First-principles data

formula, symmetry, case, experiment, functional, calculated bandgap energy [eV]
GeTeO₄, #65, -, -, r²SCAN, 0.70
NaCl-type SrTe, -, "+3% biaxial strain in the (001) plane, other dimensions held", unstrained SrTe (Fm-3m): smallest direct gap 3.6 eV (optical spectroscopy), HSE06@PBE, 2.54